Simulation summary

Calculations on spinel Y2CdS4 (Fd-3m) (+1.5% biaxial strain in the (001) plane) with PBEsol (remark: doubtful) yield an ε(0) of 14.6.

With PBE+D3(BJ), we obtain for Zn2SbBr (P3m1) (on the lattice of Zn2AsBr) a mean NN distance of 2.506 Å and a Sb-site bond length averaged over the 4 nearest neighbours of 2.461 Å.

With LDA, we obtain for LiLaI4 (Pmc21) a volume of 35.7 Å³/atom.

With LDA, we obtain for thortveitite-type In2Ge2O7 (C2/m) (at 6 GPa) a calculated lowest direct bandgap of 2.253 eV. As measured, In2Ge2O7 (C2/m) at ambient pressure has a band gap of 4.43 eV.

With PBEsol, we obtain for CoNiAl2 (Cmmm) (-0.5% biaxial strain in the (001) plane) a longest center-to-vertex distance in the Al coordination polyhedron of 2.890 Å and a strain along the (001) plane normal of 0.600 %.

With PBE, we obtain for Cr2OSe (P-4m2) (spins ferromagnetic) a net spin moment of 1.47 μB per atom.

With LDA, we obtain for HgAl2Te4 (I-4) (at 4 GPa) a calculated lowest direct bandgap of 1.513 eV.

With MS2, we obtain for In (Pm-3m) a D(E) averaged from about 0.2 eV below to about 0.2 eV above EF of 0.523 states/eV per atom and an average vF of 13.58 10⁵ m/s.

With SevenNet-0 (machine-learned potential), we obtain for HfZr2SiO8 (C222) a volume of 13.1 Å³/atom.

With r²SCAN+D3(BJ), we obtain for AlPTe4 (I222) a D(E) averaged from about 0.2 eV below to about 0.2 eV above EF of 0.124 states/eV per atom.

Calculations on Co2ZrSi2 (I4/mmm) with PBEsol yield a softest optical mode frequency at q = 0 (negative if unstable) of 174.2 cm⁻¹.

With PBEsol, we obtain for Sr4BiSb (Cmcm) an E − E(I4mm ordering) of 0.633 meV per atom.

Calculations on ordered Ga4Sn0.5Ge0.5O8 (P-1) (-3% biaxial strain in the (010) plane, other dimensions held) with PBEsol (remark: doubtful) yield a hole effective mass (harmonic mean over directions) of 2.905 m_e.

Calculations on Mg6SnO7 (R-3m) with WC yield a calculated lowest direct bandgap of 1.081 eV.

Calculations on ordered Sn0.5Si0.25Ge0.25O2 (Immm) (+3% biaxial strain in the (001) plane, other dimensions held) with r²SCAN yield a hole effective mass (harmonic mean over directions) of 1.472 m_e.

Calculations on greenockite (CdS) (+2.25% shear strain between [11-20] and [0001]) with PBE yield a mean NN distance of 2.566 Å, a shortest bond length from Cd to its first coordination sphere of 2.566 Å and a longest center-to-vertex distance in the Cd coordination polyhedron of 2.574 Å.

Calculations on ZrWN2 (P-3m1) with LAK yield a D(E) averaged from about 0.2 eV below to about 0.2 eV above EF of 0.258 states/eV per atom and an average vF of 3.999 10⁵ m/s.

Calculations on CeZr (R-3m) with PET-OMat-S (machine-learned potential) yield a formation energy of 0.12 eV/atom.

With PET-OMat-S (machine-learned potential), we obtain for ordered Hf0.5Ti0.5N (P4/mmm) (+1% biaxial strain in the (100) plane, other dimensions held) a strain energy of 4.191 meV per atom and an average in-plane stress (tensile positive) of 6.072 GPa.

Calculations on TaSe4 (P4/mcc) with r²SCAN yield a D(E) averaged from about 0.2 eV below to about 0.2 eV above EF of 0.234 states/eV per atom, a G_Hill of 39.35 GPa, a Hill-averaged Young's modulus of 95.74 GPa, an elastic modulus C11 of 126.6 GPa, an elastic modulus C12 of 29.09 GPa and an elastic modulus C13 of 12.59 GPa.

With PBE, we obtain for In4AuAlAs5P (Cm) an Au-site bond length averaged over the 4 nearest neighbours of 2.535 Å.

Calculations on ordered W0.75Mo0.25S0.5Se1.5 (P3m1) (+2.4% uniaxial strain along [11-20]) with PBE+D3(BJ) yield a hole effective mass (harmonic mean over directions) of 0.910 m_e, a strain energy of 6.199 meV per atom and a stress along the uniaxial loading direction (positive for tension) of 4.348 GPa.

Calculations on NiAs-type MnSb (P63/mmc) (spins alternating (0001) planes) with PBE yield a D(E) averaged from about 0.4 eV below to about 0.4 eV above EF of 0.948 states/eV per atom, a largest on-site spin moment of 2.997 Bohr magnetons and an E − EFM (FM-initialized reference) of 108.4 meV per Mn atom. Experimentally, MnSb (P63/mmc) has an ordered moment of 3.3 μB (powder, for Mn, 293 K, form factor extrapolated to H = 0, neutron diffraction).

With GW (G₀W₀@PBE), we obtain for MoSSe (P-6m2) (-1% biaxial strain in the (0001) plane) a calculated electronic band gap of 1.18 eV. When MoSSe (Janus 1H monolayer, P3m1) is measured, the optical gap is 1.75 eV (monolayer, 77 K, photoluminescence).